First-principles data

When Hf₂Sn [P6₃/mmc, hexagonal] is calculated with PET-OMat-S (machine-learned potential), the C44 is 38.48 GPa, the ν (Hill average) is 0.317, the polycrystalline longitudinal sound velocity is 3.839 km/s, the polycrystalline shear wave velocity is 1.988 km/s and the elastic Debye temperature θD is 237.6 K. When Cu2AlBSe4 [I-4] (+3% uniaxial strain along [001], other dimensions held) is calculated with r2SCAN meta-GGA (remark: without LO-TO splitting), the highest-frequency Γ mode without LO–TO splitting is 517 cm^-1. When CuC2As3 [Cmcm] is calculated with r2SCAN+D3(BJ), the density of electronic states g(E) within roughly 0.4 eV on either side of the Fermi level is 0.306 states/eV per atom. When Cs₃AuBr₂ [I4/mmm, tetragonal] is calculated with N12, the wavenumber of the lowest-lying optical phonon at the Brillouin zone centre (negative if imaginary) is 22.66 cm^-1. When MnHfO3 [R-3] (on the lattice of MnPtO3) is calculated with SCAN, the net magnetization is 0.0 Bohr magnetons per atom. We ran PET-MAD-S 1.6 (machine-learned potential) on CdHg₃SSeTe₂ [Cm, monoclinic] and found that its formation energy is -0.3 eV/atom. We ran DSH on MgTe [P4₂/mnm, tetragonal] and found that its computed VBM–CBM gap is 3.8 eV. In the lab, MgTe (phase not stated) shows a band gap of 3.6 eV. When chalcopyrite ZnSiN₂ is calculated with SOGGA, the computed VBM–CBM gap is 3.1 eV. We ran HSE06 hybrid DFT on Ti3Ga5 [Pmmm] and found that its elastic Debye temperature θD is 460.9 K. We ran PBEsol+D3(BJ) on CsCd₄P₂As [P4/mmm, tetragonal] (remark: without LO-TO splitting) and found that its highest-frequency Γ mode without LO–TO splitting is 268 cm^-1. When Sc3N [R-3c] is calculated with HSE06 hybrid DFT, the density of electronic states g(E) within roughly 0.2 eV on either side of the Fermi level is 0.699 states/eV per atom. When HfAlSe [P4/nmm, tetragonal] is calculated with HSEsol+SOC, the computed VBM–CBM gap is 0.0 eV. We ran LAK on TaNi₃ [Pm3̄m, cubic] and found that its formation energy is -0.1 eV/atom. We ran LAK on Ti₆AgAu [Pm3̄, cubic] and found that its density of electronic states g(E) within roughly 0.4 eV on either side of the Fermi level is 1.113 states/eV per atom and its alloy formation enthalpy from the Pm3̄n parent compounds Ti₃Au and Ti₃Ag is 2.932 meV per atom. We ran DFT (PBEsol) on In2GaN3 [P-3m1] (+1% biaxial strain in the (0001) plane) and found that its volume per atom is 12 Å³ per atom. When LaMn₂Si₂ [I4/mmm, tetragonal] is calculated with PET-OMat-S (machine-learned potential), the volume per atom is 17 Å³ per atom. As measured, it has a volume of 18.03 Å³/atom (diffraction).